Calculated properties

lithium strontium phosphate (P61, No. 169); r2SCAN; bulk modulus B0: 75 GPa
cubic PTO (Pm-3m, No. 221); r2SCAN; bulk modulus B0: 193 GPa [experimental value: PbTiO3 (tetragonal perovskite, P4mm): bulk modulus = 82.4 GPa (powder, 298 K, Birch-Murnaghan fit, K0' fixed at 4, diamond-anvil X-ray diffraction)]
PbSc2O2 (I4/mmm, No. 139); r2SCAN; bulk modulus B0: 75 GPa
L21 Co2FeAl; r2SCAN; bulk modulus B0: 205 GPa
SrLa2Te4 (I-42d, No. 122); r2SCAN+rVV10; bulk modulus B0: 48 GPa
MoAlB MAB phase (Cmcm, No. 63); PBEsol; bulk modulus B0: 222 GPa [experimental value: bulk modulus = 232.9 GPa (layered orthorhombic MoAlB, ceramic, 300 K, resonant ultrasound spectroscopy)]
elpasolite Rb2NaAlF6 (Fm-3m, No. 225); r2SCAN; bulk modulus B0: 50 GPa
V2GeN (P63/mmc, No. 194); r2SCAN; bulk modulus B0: 159 GPa
NbVSnC (P-3m1, No. 164), ISPIN = 1; r2SCAN; bulk modulus B0: 159 GPa
Ag2GeTeS2 (Imm2); r2SCAN; bulk modulus B0: 52 GPa
CaIrSn2 (Cmcm, No. 63); r2SCAN; bulk modulus B0: 85 GPa
NdTh8 (I4/mmm); r2SCAN; bulk modulus B0: 53 GPa